Simulation summary

crystal	symmetry	system	method	remark	volume [Å^3/atom]	measured
Hf6AlGaN2	Amm2	-	r2SCAN meta-GGA	-	16.4	-
KClF₆	R3̄m, no. 166	-	DFT (PBEsol)	-	15.3	-
CoNi₄La	Cmmm, no. 65	-	MACE-MPA-0 (machine-learned potential)	-	14.4	-
Ir₄Mg₂SrSi₄	I4̄2m, no. 121	under an applied pressure of 7.5 GPa	r2SCAN meta-GGA	-	17.1	-
YScTl2Se4	P2/m	-	MS1	-	28.1	-
NiPtCo₂	Pmmm, no. 47	-	SOGGA	-	11.6	-
GaSrSiH	P3m1, no. 156	(101̄0) in-plane biaxial strain of +1.2%	r2SCAN meta-GGA	-	19.1	unstrained GaSrSiH (P3m1): volume = 19.00 Å³/atom (diffraction)
Ir₂Cd₂RbKCl₁₂	C2, no. 5	-	r2SCAN meta-GGA	-	29.0	-
Ga4AlBAs6	P3m1	-	vdW-DF2	-	23.9	-
Cd₃MgSe₄	C2/m, no. 12	-	PET-MAD-S 1.6 (machine-learned potential)	-	22.4	-
Sn₂GeTe₃	C2/c, no. 15	-	r2SCAN meta-GGA	-	30.4	-
Pb₂NiSr	Cmcm, no. 63	under an applied pressure of 4.5 GPa	vdW-DF-cx	-	24.4	-
Mo₃Ru₂Nb₃	Immm, no. 71	-	MACE-MPA-0 (machine-learned potential)	-	16.1	-
Ni₄La₄Ge₂AsP	Imm2, no. 44	+2.4% uniaxial deformation along [010]	DFT (PBEsol)	-	20.1	-
Ga₃Ni₄Mg	R3̄m, no. 166	-	DFT (PBEsol)	-	12.2	-
Hg₄Cd₂Se₃S₃	P1, no. 1	(010) in-plane biaxial strain of +1%	r2SCAN meta-GGA	-	27.9	-
MoNb₂O₆	P3̄1m, no. 162	-	DFT (PBEsol)	-	11.1	-
C₁₆H₁₀HgN₄S₄	C2, no. 5	under an applied pressure of 2 GPa	r2SCAN+D3(BJ)	-	10.9	C16H10HgN4S4 (C2) at ambient pressure: volume = 12.51 Å³/atom (105 K, diffraction)
Mo₂W₄Nb	Cm, no. 8	(001) in-plane biaxial strain of +1.5%	r2SCAN meta-GGA	-	16.4	-
SnCo₄U	F4̄3m, no. 216	-	HISS	-	13.2	-
GaLi₂Ca	Fm3̄m, no. 225	-	r2SCAN meta-GGA	-	19.7	-
RbK2Cu3P2	R-3m	-	HSE06 hybrid DFT	-	24.5	-
Sr2Sc2O5	P4/mmm	-1% uniaxial strain along [100]	HSE06 hybrid DFT	-	14.5	-
MgSn3PbSe5	Cm	+0.5% uniaxial strain along [001]	PET-MAD-S 1.6 (machine-learned potential)	-	26.8	-
Y2Cu2In	P4/mbm	-	PET-OMat-S (machine-learned potential)	-	21.2	-
La2Ni4ZnGa3	P-4m2	-2.4% uniaxial strain along [110]	MACE-MPA-0 (machine-learned potential)	-	17.7	-
anorpiment (arsenic trisulfide)	-	under an applied pressure of 2 GPa	r2SCAN+D3(BJ)	-	22.5	As2S3 (P-1) at ambient pressure: volume = 24.42 Å³/atom (diffraction)
Sn₂ZnNiU₂	P6̄m2, no. 187	-	r2SCAN meta-GGA	doubtful	20.2	-
RbIBr₆	R3̄m, no. 166	-	AM05	-	39.4	-
HgIn4P4Te	R3m	-	r2SCAN meta-GGA	-	27.4	-
HfAgCuRb₂Te₄	C222, no. 21	under an applied pressure of 4 GPa	r2SCAN meta-GGA	-	29.6	-
Pd5AuCu8	Amm2	at 5 GPa	r2SCAN meta-GGA	-	12.8	-